Calculated properties

Formula	Space group	Case	experiment	Theory	Remark	Result
ordered In0.4Al0.6As	Imm2, #44	(100) surface, slab thickness = 4.1 Å	-	MS2	-	ionisation energy 5.63 eV
ordered Ga0.8Al0.2Sb	Imm2, #44	(100) surface, slab thickness = 4.3 Å	-	HSE06	-	electron affinity 3.67 eV
NiCu2	Fm-3m, #225	(111) surface, slab thickness = 6.3 Å	-	GGA-PBEsol	doubtful: it includes the strain energy of another functional's geometry	E_surf 0.91 J m-2
Na3LiNb4O12	R3, #146	-	-	SevenNet-l3i5 (machine-learned potential)	-	formation energy per atom -2.42 eV atom⁻¹
NbWS4	Cm, #8	freestanding sheet, 1 monolayer	-	GGA-PBEsol	-	work function Φ 6.00 eV
BaCu2Se2	I4/mmm, #139	-	BaCu2Se2 (Pnma): band gap 1.8 eV (powder, 295 K, diffuse reflectance)	optB88-vdW	-	computed widest gap in the density of states around E_F 0.423 eV; computed energy gap between occupied and unoccupied states 0.423 eV
Ga2AlInO6	R3, #146	-	-	GGA-PBEsol	-	formation energy per atom -2.12 eV atom⁻¹
BaCu2As2	I4/mmm	(101) surface, 3.9 Å film	-	GGA-PBEsol	-	average distance from each atom to its closest neighbor 2.514 Å; film thickness (nucleus to nucleus) 2.893 Å; shortest interatomic distance 2.338 Å